formula; space group; lab value; method; remark; result
chalcopyrite silver aluminium diselenide; -; band gap 2.55 eV (chalcopyrite), density 5.07 g/cm³ (chalcopyrite, X-ray); HSE06; -; "calculated direct gap E_g^dir 2.30 eV; mass density 4.90 g/cm3; decomposition energy (negative if stable) -75 meV/atom"
MnSO4; Cmcm; -; r²SCAN+U; -; calculated direct gap E_g^dir 5.03 eV
monoclinic Ta12MoO33; C2; -; HSE06; -; "calculated direct gap E_g^dir 4.11 eV; calculated fundamental gap including spin–orbit effects 3.70 eV"
orthorhombic In2Te2S; Imm2; -; HSE06; -; calculated direct gap E_g^dir 1.87 eV
BeSnP2; I-42d; -; HSE06; -; "calculated direct gap E_g^dir 1.74 eV; mass density 4.00 g/cm3; decomposition energy (negative if stable) 14 meV/atom"
orthorhombic RbTbCdTe3; Cmcm; -; HSE06; 4f levels left out; calculated direct gap E_g^dir 2.22 eV
SrZn2O3; Pmn21; -; HSE06; -; "calculated direct gap E_g^dir 3.24 eV; calculated fundamental gap including spin–orbit effects 3.24 eV"
monoclinic Cu2ZrTe3; C2/m; -; r2SCAN; -; calculated direct gap E_g^dir 0.24 eV
β-PtO2; Pnnm; -; HSE06; -; calculated direct gap E_g^dir 2.19 eV
orthorhombic Na3Lu(PO4)2; Pnnm; -; r²SCAN0; -; "calculated direct gap E_g^dir 7.93 eV; mass density 4.31 g/cm3; decomposition energy (negative if stable) 16 meV/atom"
ZnBeGe2N4; I-4; -; HSE06; -; calculated direct gap E_g^dir 3.83 eV
triclinic Sr3Al3N5; P-1; -; HSE06; -; "calculated direct gap E_g^dir 3.55 eV; calculated fundamental gap including spin–orbit effects 3.35 eV"
rhombohedral As4Te3Se3; R3m; -; HSE06; -; calculated direct gap E_g^dir 0.71 eV
tetragonal SrCu2O2; I41/amd; band gap 3.2 eV (p-type); HSE06; -; "calculated direct gap E_g^dir 3.12 eV; calculated fundamental gap including spin–orbit effects 3.08 eV"
cubic BaSr3O4; Pm-3m; -; PBE0; -; "calculated direct gap E_g^dir 4.65 eV; mass density 5.29 g/cm3; decomposition energy (negative if stable) 40 meV/atom"
BiTeCl; P63mc; band gap 0.7 eV (polar hexagonal layered, optical spectroscopy); HSE06; -; calculated direct gap E_g^dir 1.84 eV
rhombohedral HgCdTe2; R3m; -; HSE06; -; calculated direct gap E_g^dir 0.59 eV
Ca3Ga4O9; Cmm2; -; HSE06; -; calculated direct gap E_g^dir 4.45 eV
cubic zirconium oxide sulfide; -; -; HSE06; -; "calculated direct gap E_g^dir 4.24 eV; calculated fundamental gap including spin–orbit effects 3.49 eV"
orthorhombic Pb(C3H2O2N3)Br·H2O; Pna21; -; HSE06; -; "calculated direct gap E_g^dir 4.42 eV; calculated fundamental gap including spin–orbit effects 4.18 eV; mass density 3.47 g/cm3; decomposition energy (negative if stable) 130 meV/atom"
trigonal K3V3O8; P-3m1; -; HSE06; -; calculated direct gap E_g^dir 2.78 eV
K2MnCr2Se6; C2/m; -; HSE06; -; calculated direct gap E_g^dir 0.72 eV
Ba2Si5N8; Pmn21; optical gap 4.43 eV (at an unstated temperature, by diffuse reflection, on a powder); HSE06; -; calculated direct gap E_g^dir 4.13 eV
tetragonal Cd2SnSiAs4; I-4; -; r²SCAN+rVV10; -; calculated direct gap E_g^dir 0.58 eV
orthorhombic Mg2SnS4; Pnma; band gap 2.05 eV (orthorhombic, approximate); HSE06; -; "calculated direct gap E_g^dir 3.24 eV; calculated fundamental gap including spin–orbit effects 3.22 eV"
orthorhombic Ba2TiS4; Pnma; -; HSE06; -; calculated direct gap E_g^dir 2.95 eV
orthorhombic SrBiSe2F; Pmn21; -; HSE06; -; calculated direct gap E_g^dir 1.03 eV
MgZnTeSe; R3m; -; HSE06; -; calculated direct gap E_g^dir 2.54 eV
HgGa4As4S; Cm; -; HSE06; -; "calculated direct gap E_g^dir 1.07 eV; calculated fundamental gap including spin–orbit effects 0.99 eV; mass density 5.74 g/cm3; decomposition energy (negative if stable) 5 meV/atom"
MgSbF5; P21/c; -; HSE06; -; calculated direct gap E_g^dir 5.60 eV
monoclinic Ba2LaTaO6; C2/m; -; HSE06; -; calculated direct gap E_g^dir 5.21 eV
trigonal La2TeS2; P-3m1; -; HSE06+D3; -; "calculated direct gap E_g^dir 2.96 eV; calculated fundamental gap including spin–orbit effects 2.48 eV; mass density 5.41 g/cm3; decomposition energy (negative if stable) 2 meV/atom"